According to r2SCAN, Pt3La2Ge (space group R-3m, No. 166) has a B0 of 137 GPa.
According to r2SCAN, the (100) surface plane of monoclinic palladium diselenide has an E_surf of 0.58 J/m^2.
In experiments on NaPO3 (P21/c), the volume is 13.12 Å³/atom (diffraction). At the r2SCAN level, Kurrol's salt (NaPO3) (space group P21/c) shows a cell volume per atom of 12.9 Å³/atom.
At the r2SCAN level, Ca2PF (space group Pmmn) shows an aa component of the lattice thermal conductivity tensor at 300 K (BTE with r2SCAN force constants) of 6.62 W/mK, a component of the lattice thermal conductivity tensor along b at 300 K (DFT-r2SCAN, BTE) of 8.08 W/mK, a c-axis lattice thermal conductivity at 300 K from the Boltzmann transport equation with r2SCAN of 5.34 W/mK, a Λ50 at 300 K (phonon BTE, r2SCAN) of 16.3 nm, a direction-averaged phonon thermal conductivity of the isotopically pure crystal at 300 K from the Boltzmann transport equation with r2SCAN of 6.76 W/mK and a four-phonon (4ph) share of scattering among the phonons responsible for heat transport at 300 K from the Peierls–Boltzmann equation in r2SCAN of 11.5 %.
At the r2SCAN+U level, CuV(PO4)2 (space group P-1) shows a density ρ of 3.81 g/cc and an E_compound − E_competing phases of 10 meV/atom.
At the r2SCAN level, Al2MgSiN4 (space group I-42m, No. 121) shows a computed electronic band gap of 3.80 eV.
According to r2SCAN, scheelite-type potassium pertechnetate (space group I41/a, No. 88) has a density ρ of 3.31 g/cc, an E_compound − E_competing phases of -157 meV/atom and an E_coh per atom of 4.93 eV/atom.
At the r2SCANh level, CdCu2SiTe3S (space group Cm, No. 8) shows an optical permittivity ε_opt of 8.56, a lowest Γ-point optical vibrational wavenumber of 49 cm-1 and a highest zone-centre vibrational frequency including the LO shift of 465 cm-1.
According to strained cells' levels (r2SCAN, without spin-orbit coupling), ZnCdTeSe (space group R3m, No. 160) has a hole deformation potential of 2.3 eV.
According to G0W0 from r2SCAN, Ba3GeO4 (space group Pmn21, No. 31) has a computed smallest direct gap from G₀W₀, neglecting the electron–hole interaction of 4.21 eV.
According to r2SCAN+rVV10, SnPbCa2Te4 (space group I-4m2, No. 119) has a cell volume per atom of 32.7 Å³/atom.
According to r2SCAN with the gap of HSE06, with independent particles, AlGaCu2Se2S2 (space group C2, No. 5) has a largest principal refractive index at 1310 nm of 2.61.
At the r2SCAN+U level, W2CrNaO8 (space group P2/c, No. 13) shows a magnetic moment per atom of 0.00 μ_B/atom.
According to HSE06, CdMg2O3 (space group P-3m1, No. 164) has a computed Eg (direct) of 3.83 eV and a computed band gap with SOC of 3.65 eV.
At the r2SCAN level, SiS2 (space group Fd-3m) shows a computed electronic band gap of 1.33 eV.
According to r2SCAN, Ti3Al3C (space group Fd-3m) has a cell volume per atom of 14.3 Å³/atom.
At the r2SCAN+rVV10 level, Dy2GeO5 (space group C2/c) (remark: 4f moments left out) shows a magnetic moment per atom of 0.00 μ_B/atom.
At the phonons at Γ and the response to a field (r2SCAN+rVV10) level, NbSe2I2 (space group C2/m, No. 12) shows a static dielectric constant used in AMSET of 7.6 and an effective polar optical phonon energy of 18 meV.
Experiment gives ScLiSiO4 (Pnma) a bulk modulus of 118 GPa (olivine, single crystal, 300 K, isothermal, K' fixed at 4, high-pressure X-ray diffraction). According to a learned potential, Reuss's bound at 300 K, on a structure that the potential relaxed and DFT didn't, olivine-type ScLiSiO4 has a MLFF Reuss bound on the bulk modulus at T = 300 K of 112.0 GPa.
At the Boltzmann equation in r2SCAN level, Ga2Al4O9 (space group P-3c1) shows a proportion of κL due to wave-like phonon tunnelling at 300 K (Boltzmann equation, r2SCAN) of 5.17 %, a lattice thermal conductivity anisotropy ratio κ_max/κ_min at 300 K (BTE, r2SCAN) of 1.21, a lattice thermal conductivity along the least conductive direction at 300 K (BTE, r2SCAN) of 14.56 W/mK, a r2SCAN BTE mode-averaged phonon linewidth normalized by frequency at 300 K of 1.11 %, a direction-averaged lattice contribution to the thermal conductivity at 300 K from Boltzmann transport theory at the r2SCAN level of 15.59 W/mK and a direction-averaged κL (r2SCAN, 300 K, 20 nm grains) of 4.74 W/mK.
According to r2SCAN, chromium uranate (CrUO4) (space group Pbcn, No. 60) has a B0 of 195 GPa.
At the r2SCAN level, Co3Tb2Ge5 (space group Ibam, No. 72) shows a modulus of rigidity of 37 GPa and an E of 101 GPa.
At the HSE06 level, BiAlB2O6 (space group R-3, No. 148) shows a computed Eg (direct) of 5.80 eV and a computed band gap with SOC of 4.46 eV.
According to r2SCAN, the (31-1) surface plane of Sn2Ti5 (space group C2/m, No. 12) has an E_vac − EF of 4.17 eV.